DFT results

ISbSe in C2/m, no. 12 was studied in r2SCAN meta-GGA, where its calculated band-gap energy equals 1.34 eV. Experiment gives ISbSe (Pnma) a band gap of 1.71 eV.
Within r²SCAN+rVV10, O5TeTlV in Cc, no. 9 is found to have a mass per unit volume of 6.29 g/cm³, a decomposition energy (negative if stable) of 34 meV/atom and an E_coh of 4.73 eV atom⁻¹. Measurements on O5TeTlV (Pna21) find a density of 6.103 g/cm³ (single crystal, calculated from X-ray cell, X-ray diffraction).
Within HSE06 hybrid DFT, AcSe2Tl in P63/mmc, no. 194 is found to have a calculated minimum vertical gap between the valence and conduction bands of 2.72 eV.
CaSb2S4 in R-3m was studied in HSE06 hybrid DFT, where its calculated minimum vertical gap between the valence and conduction bands equals 1.47 eV.
SrPdCd2 in Cmcm was studied in DFT (PBEsol), where its formation energy per atom equals -0.48 eV atom⁻¹.
LaP2Ru2 in I4/mmm, no. 139 was studied in PBEsol, at 300 K with vibrations, where its finite-temperature volume V at room temperature (DFT-PBEsol, vibrations included) equals 17.18 Å³ per atom.
Within r²SCAN+rVV10, As2Au3K2Rb in R-3m, no. 166 is found to have a magnetization M of 0.00 μB per atom.
Ba2HfO6Po in C2/m, no. 12 was studied in DFT (PBEsol), where its magnetization M equals 0.00 μB per atom.
CsNaSe in P4/nmm, no. 129 was studied in the Bethe-Salpeter equation (on r²SCAN's bands), where its BSE binding energy of the lowest singlet exciton equals 0.306 eV, its energy of the first bright exciton relative to the lowest singlet exciton equals 0.000 meV, its splitting between the lowest singlet and the first non-dark singlet equals 0.000 meV, its total oscillator strength per unit volume of the lowest-energy bright exciton equals 1.29 per nm³ and its oscillator strength of the first bright exciton along its strongest polarization direction equals 1.9 per nm³.
H4PdRa2 in P-3m1, no. 164 was studied in r2SCAN meta-GGA, where its formation energy per atom equals -0.43 eV atom⁻¹.
Cl4ILi in P-1, no. 2 was studied in HSE06 hybrid DFT, where its calculated band-gap energy equals 2.86 eV.
Within DFT (PBEsol), AcNiSi3 in I4mm, no. 107 is found to have a mass per unit volume of 7.03 g/cm³ and a DOS(EF) of 0.23 per eV per atom.
Cu2KSe2 in I4/mmm, no. 139 was studied in r2SCAN meta-GGA, where its r2SCAN resistivity of a square wire of width 8 nm at room temperature equals 50.0 μΩ-cm.
MoNbS2Se in P21/m, no. 11 (compare: mixture) was studied in DFT (PBEsol), where its volume V from the PBE functional revised for solids (PBEsol) equals 17.60 Å³ per atom and its PBEsol formation energy equals -0.942 eV atom⁻¹.
Within r²SCAN+rVV10, Mo2NbSi6 in Fmmm, no. 69 is found to have a mass per unit volume of 6.10 g/cm³, a decomposition energy (negative if stable) of 51 meV/atom, an E_coh of 5.76 eV atom⁻¹ and a DOS(EF) of 0.30 per eV per atom.
SrPtI6 in C2/c was studied in r²SCAN+rVV10, where its calculated minimum vertical gap between the valence and conduction bands equals 1.11 eV.
Within r2SCAN meta-GGA, Chevrel-phase BaMo6S8 is found to have a mass per unit volume of 5.33 g/cm³, a decomposition energy (negative if stable) of -12 meV/atom, an E_coh of 5.01 eV atom⁻¹ and a DOS(EF) of 0.20 per eV per atom.
ClInPb3Se3 in R3m, no. 160 was studied in r²SCAN+rVV10, where its formation energy per atom equals -0.72 eV atom⁻¹.
CuSiY in I41md, no. 109 was studied in r2SCAN meta-GGA, where its atomic volume equals 18.8 Å³ per atom. Experimentally, CuSiY (P63/mmc) has a volume of 18.49 Å³/atom (diffraction).
MgNaPd2 in P4/mmm, no. 123 was studied in phonons alone in r²SCAN, at 300 K, where its electron MFP at room temperature from r²SCAN equals 48.3 nm.
B4Mn2V in Immm, no. 71 was studied in r2SCAN meta-GGA, where its largest site-resolved magnetic moment equals 2.28 μ_B, its spontaneous magnetization equals 0.93 T, its modulus of the electron spin polarization P(EF) equals 20 % and its energy of the lowest non-ferromagnetic order relative to the ferromagnetic state equals 60 meV per magnetic atom.
Cs2AgScCl6 in Fm-3m was studied in HSE06 hybrid DFT, where its calculated band-gap energy equals 4.90 eV.
CdHfSe4Tl2 in C2/c, no. 15 was studied in r²SCAN+rVV10, where its maximum eigenvalue of the hole effective-mass tensor equals 0.57 m0, its vertical energy spacing from the valence band edge to the next band below equals 1.04 eV, its minimum energy separation to the next conduction band for states near the CBM equals 0.33 eV, its minimum splitting between the top two valence bands near the VBM equals 0.80 eV, its abs(Ec↑ − Ec↓) equals 0.00 eV and its absolute VBM offset between spin channels equals 0.00 eV.
Li2CuH in R-3m was studied in r2SCAN meta-GGA, where its r2SCAN resistivity of a square wire of width 8 nm at room temperature equals 15.1 μΩ-cm.